Computed values

| Compound | Symmetry | Case | Functional | Result | lab value |
|---|---|---|---|---|---|
| TiGe₂O₆ | P4₂/mnm | - | HSEsol | net magnetization 0.00 μ_B/atom | - |
| orthorhombic yttrium nickelate(001) | - | - | r2SCAN | surface energy γ 1.56 J/m² | - |
| Y₂HfS₅ | Pnma | - | r2SCAN+rVV10 | volume 20.0 Å³ per atom | volume = 19.96 Å³/atom (diffraction) |
| In3GeO6 | Cmc21 | (010) surface | r2SCAN | surface energy γ 0.48 J/m² | - |
| Cu₄Te₅Se(010) | Pmmn | - | r2SCAN | surface energy γ 0.25 J/m² | - |
| tuite (TCP) | - | atoms: as cut | G0W0@r2SCAN | calculated G0W0 band gap 8.91 eV | - |
| CsCl-type ScPd(110) | - | - | r2SCAN+rVV10 | surface energy γ 1.50 J/m² | - |
| GaAl₂₆P₂₇ | F-43m | - | B3LYP | calculated band gap including spin-orbit coupling 2.97 eV; mass per unit volume 2.35 g/cm3; ΔE vs. competing phases 1 meV/atom | - |